Simulation summary

| crystal | space group | case | experiment | functional | atomic volume [Å^3/atom] |
|---|---|---|---|---|---|
| MgZn3Se2Te2 | Cmmm | - | - | DFT (PBEsol) | 21.4 |
| trigonal Al₂PAs | P3̄m1 | - | - | PET-OMat-S (machine-learned potential) | 17.5 |
| hexagonal ScAgGa | P6̄m2 | - | - | revTPSS | 17.9 |
| hexagonal Hf₄AuCuC₂ | P6̄m2 | - | - | DFT (PBEsol) | 15.4 |
| hexagonal HfZr | P6̄m2 | +3% equibiaxial strain in (0001) | - | SevenNet-l3i5 (machine-learned potential) | 23.5 |
| tetragonal Ir₂NiCuAl₂ | P4mm | - | - | r2SCAN meta-GGA | 12.7 |
| hcp copper | P6₃/mmc | +3% equibiaxial strain in (0001) | unstrained Cu (Fm-3m): volume 11.81 Å³/atom (diffraction) | ADP (force field) | 12.2 |
| B2 ZnY | Pm3̄m | - | volume 22.90 Å³/atom (diffraction) | DFT (PBEsol) | 21.8 |
| orthorhombic LiCoN | Pmn2₁ | +1.5% equibiaxial strain in (010) | - | DFT (PBEsol) | 9.4 |
| tetragonal Ba₆Bi₃N₂ | I4/mmm | uniaxially strained by +2% along [110] | - | DFT (PBEsol) | 36.3 |
| Ba2AlO4 | I4/mmm | - | - | PET-OMAD-S (machine-learned potential) | 14.4 |
| trigonal W₂MoVTe₈ | P3m1 | +1.5% equibiaxial strain in (0001) | - | rev-vdW-DF2 | 25.8 |